Computed values

[DFT-PBE] η2-AlCu, biaxial ε∥ = +1.2%, (100) plane: V/N = 14.4 A^3/atom [expt.: unstrained AlCu (C2/m): volume = 14.03 Å³/atom (diffraction)]
[DFT (LDA)] HfSnO4 [Cmmm], -0.8% biaxial strain in the (100) plane: V/N = 11.8 A^3/atom
[MACE-MPA-0 (machine-learned potential)] Mn [Fmmm] (remark: doubtful): V/N = 11.0 A^3/atom [expt.: Mn (I-43m): volume = 12.21 Å³/atom (298 K, diffraction)]
[SevenNet-l3i5 (machine-learned potential)] BiInO2Te [I4mm]: V/N = 19.5 A^3/atom
[DFT-PBE] Cs2Cu3ZrF12 [R-3m]: V/N = 17.8 A^3/atom [expt.: volume = 16.79 Å³/atom (292 K, diffraction)]
[DFT-PBEsol] Sc2PbS4 [Pnma], biaxial ε∥ = +1.2%, (001) plane: V/N = 21.3 A^3/atom [expt.: unstrained Sc2PbS4 (Pnma): volume = 21.40 Å³/atom (diffraction)]
[DFT-PBEsol] Be3CdO4 [Pm], biaxial ε∥ = -1.5%, (001) plane: V/N = 9.3 A^3/atom
[DFT-PBEsol] Cu2SiO4 [I41/amd]: V/N = 10.6 A^3/atom